Computed values

Calculations on intermetallic IrCu (P4/mmm) with MACE-MPA-0 (machine-learned potential) (remark: without LO-TO splitting) yield an ω<sub>max</sub>(Γ) of 209 cm⁻¹. With GFN1-xTB (tight binding), we obtain for Nb<sub>2</sub>CrSe<sub>4</sub> (niobium chromium selenide) (C2/m) (+2% uniaxial strain along [100]) a volume of 17 Å³/atom. When unstrained Nb2CrSe4 (C2/m) is measured, the volume is 19.17 Å³/atom (diffraction). With DFT-PBEsol, we obtain for a 2D sheet of SrSnO<sub>2</sub> (strontium tin oxide) an average in-plane Young's modulus Y<sub>2D</sub> of 33.36 N/m. With DFT-PBEsol, we obtain for intermetallic AlCu (Fd-3m) (remark: doubtful: it includes the strain energy of another functional's geometry) a relative energy vs. R-3m ordering of 48.23 meV per atom. With AM05, we obtain for intermetallic FeIr<sub>2</sub>Sn<sub>3</sub> (Cmmm) a mean density of states in a window of roughly ±0.2 eV centred on E<sub>F</sub> of 0.909 states/eV per atom, a spin polarization near the Fermi level of -66.66 % and a maximum site-projected spin moment of 1.668 μB. Calculations on HfMo<sub>3</sub>N<sub>4</sub> (hafnium molybdenum nitride) (C2/m) (+2.4% uniaxial strain along [100]) with DFT-PBE yield a lattice constant a of 12.76 angstrom, a unit-cell parameter b of 2.919 angstrom, a unit-cell edge length c of 5.018 angstrom, a ρ of 10.16 g/cm³, an average nearest-neighbour interatomic distance of 2.197 angstrom and a d<sub>min</sub>(Mo–first shell) of 2.175 angstrom. With PET-MAD-S 1.6+D3(BJ) (machine-learned potential), we obtain for ordered Hg<sub>0.5</sub>Zn<sub>0.5</sub>S<sub>0.375</sub>Te<sub>0.625</sub> (P3m1) a K<sub>0</sub> of 51 GPa. With DFT-PBEsol, we obtain for AuAgSe (gold silver selenide) (Pmmm) (at 15 GPa) a volume of 20 Å³/atom. Calculations on NbMoS<sub>4</sub> (niobium molybdenum sulfide) (P-6m2) (+1% uniaxial strain along [11-20]) with PBE+D3(BJ) yield a mean density of states in a window of roughly ±0.2 eV centred on E<sub>F</sub> of 0.432 states/eV per atom, an energy relative to the unstrained structure of 0.901 meV per atom and a uniaxial stress (tension positive) of 1.775 GPa. With DFT-PBEsol, we obtain for ordered Ge<sub>0.5</sub>Si<sub>0.5</sub>O<sub>2</sub> (Cmmm) (+3% biaxial strain in the (001) plane) (remark: without LO-TO splitting) an ω<sub>max</sub>(Γ) of 819 cm⁻¹. With PET-OMat-S (machine-learned potential), we obtain for LaCoCuSi2 (I-4m2) a lowest zone-centre optic mode frequency (negative when imaginary) of 123.4 cm⁻¹. With HSE06@PBE, we obtain for ordered Sn<sub>1.5</sub>Ge<sub>1.5</sub>N<sub>4</sub> (C2) (-0.5% uniaxial strain along [100]) a theoretical smallest direct gap of 1.880 eV. With DFT-PBE, we obtain for Al2AsSb (C222) an electron effective mass m* of 0.14 m_e. Calculations on Fe2CoNi3B6 (Amm2) (-0.75% biaxial strain in the (010) plane) with DFT-PBEsol yield a volume of 8 Å³/atom. With DFT-PBEsol, we obtain for Au<sub>2</sub>ZnO<sub>4</sub> (gold zinc oxide) (I4<sub>1</sub>/amd) a hole conductivity effective mass (directional harmonic mean) of 1.736 m_e, a shear modulus (VRH average) of 26.34 GPa, a Hill-averaged Young's modulus of 71.15 GPa, an elastic stiffness coefficient c<sub>11</sub> of 233.2 GPa and an elastic stiffness coefficient c<sub>12</sub> of 110.1 GPa. Calculations on ordered ScIn<sub>0.5</sub>Ga<sub>0.5</sub>Se<sub>3</sub> (R3) (+2% biaxial strain in the (0001) plane) with GW (G₀W₀@PBE) yield a theoretical VBM–CBM gap of 1.0 eV. With PET-MAD-S 1.6+D3(BJ) (machine-learned potential), we obtain for InGaAs2 (Amm2) a Debye temperature from elastic constants of 274.8 K. With DFT-PBE, we obtain for GaVC2 (P3m1) (ε_[0001] = -1.5%, uniaxial) a lattice constant a of 3.315 angstrom, a unit-cell edge length c of 15.30 angstrom, a ρ of 4.952 g/cm³, an average nearest-neighbour interatomic distance of 1.915 angstrom, a d<sub>min</sub>(C–first shell) of 1.826 angstrom and a longest C–X distance (X = first-shell neighbor) of 2.125 angstrom. Calculations on Ta<sub>2</sub>NbN<sub>3</sub> (tantalum niobium nitride) (P-6) (-2.25% biaxial strain in the (10-10) plane, other dimensions held) with DFT-PBE (remark: doubtful) yield a mean density of states in a window of roughly ±0.2 eV centred on E<sub>F</sub> of 0.102 states/eV per atom. Calculations on ordered Ba<sub>0.5</sub>Ca<sub>0.5</sub>Mg<sub>2</sub>P<sub>2</sub> (P2/m) (+1% biaxial strain in the (100) plane) with MACE-MPA-0 (machine-learned potential) yield an energy relative to the unstrained structure of 1.836 meV per atom and an average of the two in-plane principal stresses (tension taken as positive) of 1.242 GPa. Calculations on intermetallic LaCa (P4/mmm) with DFT-r2SCAN yield a mean density of states in a window of roughly ±0.2 eV centred on E<sub>F</sub> of 1.506 states/eV per atom and a mean carrier speed at the Fermi energy of 3.064 10⁵ m/s. Calculations on ordered Hf<sub>0.5</sub>Zr<sub>0.5</sub>N (P-6m2) with DFT-PBEsol (remark: without LO-TO splitting) yield an ω<sub>max</sub>(Γ) of 653 cm⁻¹. Calculations on NbWV<sub>2</sub>O<sub>8</sub> (niobium tungsten vanadium oxide) (Cmm2) (+2.4% biaxial strain in the (100) plane, other dimensions held) with DFT-PBE yield a theoretical VBM–CBM gap of 0.0 eV. With PBE0@PBE, we obtain for Hf2SnGeO8 (Cmmm) (+1.5% biaxial strain in the (010) plane, other dimensions held) a theoretical VBM–CBM gap of 4.3 eV. Calculations on intermetallic WMo<sub>2</sub> (Fmmm) (-1.5% biaxial strain in the (001) plane) with EAM (force field) yield a lowest zone-centre optic mode frequency (negative when imaginary) of 119.9 cm⁻¹. Calculations on Nb<sub>2</sub>O<sub>5</sub> (niobium oxide) (Pbam) with DFT (LDA) yield a theoretical VBM–CBM gap of 2.4 eV. Experiment gives Nb2O5 (amorphous) a band gap of 3.4 eV. Calculations on ordered PbS<sub>0.5</sub>Se<sub>0.5</sub> (P4/nmm) (+1.5% biaxial strain in the (001) plane) with WC yield an electron effective mass m* of 0.13 m_e. Calculations on CuAu-ordered GaP<sub>0.5</sub>As<sub>0.5</sub> with DFT-PBEsol yield a K<sub>0</sub> of 79 GPa. Calculations on ordered CdSe<sub>0.5</sub>Te<sub>0.5</sub> (R-3m) with DFT-PBE yield a volume of 26 Å³/atom. With PET-MAD-S 1.6 (machine-learned potential), we obtain for intermetallic MoPb<sub>2</sub> (P6<sub>2</sub>22) a lowest zone-centre optic mode frequency (negative when imaginary) of 32.39 cm⁻¹. Calculations on LaScO<sub>3</sub> (lanthanum scandium oxide) (R-3c) (at 4 GPa) with DFT-PBE yield an electron effective mass m* of 1.12 m_e. With PET-MAD-S 1.6 (machine-learned potential), we obtain for CsLiCrO<sub>4</sub> (cesium lithium chromium oxide) (F-43m) (-1.5% biaxial strain in the (111) plane) an energy relative to the unstrained structure of 2.142 meV per atom and an average of the two in-plane principal stresses (tension taken as positive) of -1.172 GPa.